Computed values

## CdO (Pm-3m), at 3 GPa
DFT (PBEsol) results
volume: 11.9 A^3/atom
measured: CdO (Fm-3m) at ambient pressure: volume = 12.94 Å³/atom (diffraction)